{"compound": "Mo5HfCN5", "space_group": "P3m1", "system": "(11-20)-plane biaxial strain: -1.5%", "method": "r²SCAN", "mean atomic volume [Å³ per atom]": 10.2}
{"compound": "MnTiBa2O6", "space_group": "Fm-3m", "method": "GGA-PBEsol", "remark": "not the ground state", "mean atomic volume [Å³ per atom]": 12.1}
{"compound": "InScSi2O7", "space_group": "C2", "system": "(010)-plane biaxial strain: -1%", "method": "SevenNet-l3i5 (machine-learned potential)", "mean atomic volume [Å³ per atom]": 12.0}
{"compound": "ordered Ga0.5In0.5Sb", "space_group": "P3m1", "method": "revPBE", "mean atomic volume [Å³ per atom]": 34.6}
{"compound": "Si4GeSn3", "space_group": "Cm", "system": "-4.5% biaxial strain in the (001) plane", "method": "LDA", "mean atomic volume [Å³ per atom]": 23.1}
{"compound": "ZrCaO3", "space_group": "Cm", "system": "(010)-plane biaxial strain: -0.8%", "method": "GGA-PBE", "mean atomic volume [Å³ per atom]": 13.2, "experiment": "unstrained ZrCaO3 (Pm-3m): volume = 12.99 Å³/atom (diffraction)"}
{"compound": "Sn3ZrC4", "space_group": "Pm", "system": "at p = 3 GPa", "method": "PET-OMat-S (machine-learned potential)", "mean atomic volume [Å³ per atom]": 15.6}
{"compound": "ZnSiN2", "space_group": "P-6m2", "system": "at p = 6 GPa", "method": "LDA", "mean atomic volume [Å³ per atom]": 10.7}
{"compound": "FeNiB2", "space_group": "Amm2", "system": "+0.5% biaxial strain in the (001) plane", "method": "GGA-PBEsol", "mean atomic volume [Å³ per atom]": 7.8}
{"compound": "rutile GeO2", "space_group": "P42/mnm", "method": "MACE-MPA-0 (machine-learned potential)", "mean atomic volume [Å³ per atom]": 9.7, "experiment": "volume = 9.26 Å³/atom (diffraction)"}
{"compound": "MgZn3O4", "space_group": "Pmm2", "method": "GGA-PBE", "mean atomic volume [Å³ per atom]": 12.3}
{"compound": "K6Si2O7", "space_group": "P21/c", "system": "+2.4% uniaxial strain along [010]", "method": "PET-OMAD-S (machine-learned potential)", "mean atomic volume [Å³ per atom]": 17.0, "experiment": "unstrained K6Si2O7 (P21/c): volume = 17.05 Å³/atom (diffraction)"}
{"compound": "ordered W0.75Mo0.25O3", "space_group": "Cm", "system": "+2.4% strain applied along the [100] axis", "method": "GGA-PBEsol", "mean atomic volume [Å³ per atom]": 14.0}
{"compound": "Bi5Pb", "space_group": "P-62m", "system": "at p = 3 GPa", "method": "PBE+D3", "mean atomic volume [Å³ per atom]": 29.8}
{"compound": "delafossite YCuO2", "space_group": "R-3m", "system": "at 1.5 GPa", "method": "AM05", "mean atomic volume [Å³ per atom]": 15.0}
{"compound": "RuNdO3", "space_group": "Pm-3m", "method": "GGA-PBE", "mean atomic volume [Å³ per atom]": 12.4}